{"formula": "Cd5 Hg1 S3 Se3", "sg": "Cm, no. 8", "case": "biaxially strained by +3% in the (001) plane", "xc": "MACE-MPA-0 (machine-learned potential)", "volume [Å³ per atom]": 29}
{"formula": "zinc-blende AlP", "case": "+3% [001] uniaxial strain", "xc": "LAK", "volume [Å³ per atom]": 21}
{"formula": "Co2 Cr1 Fe3 O8", "sg": "R3̄m, no. 166", "case": "biaxially strained by +1.5% in the (0001) plane", "xc": "MACE-MPA-0 (machine-learned potential)", "volume [Å³ per atom]": 11}
{"formula": "C1 Hf2 S2", "sg": "I4/mmm, no. 139", "xc": "PBE+D3(BJ)", "volume [Å³ per atom]": 20}
{"formula": "CdHgSe2", "sg": "Cm", "xc": "DFT (r2SCAN)", "volume [Å³ per atom]": 29}
{"formula": "Mo1 N2 Zr1", "sg": "P6̄m2, no. 187", "case": "biaxially strained by +1.5% in the (0001) plane", "xc": "DFT-PBEsol", "volume [Å³ per atom]": 11}
{"formula": "Ca1 Ge1 O6 Ti2", "sg": "Fm3̄m, no. 225", "case": "external pressure of 3 GPa", "xc": "DFT-PBEsol", "volume [Å³ per atom]": 11}
{"formula": "h-ScN", "sg": "P6₃/mmc, no. 194", "observed": "ScN (Fm-3m): volume 11.39 Å³/atom (diffraction)", "xc": "RPBE", "volume [Å³ per atom]": 14}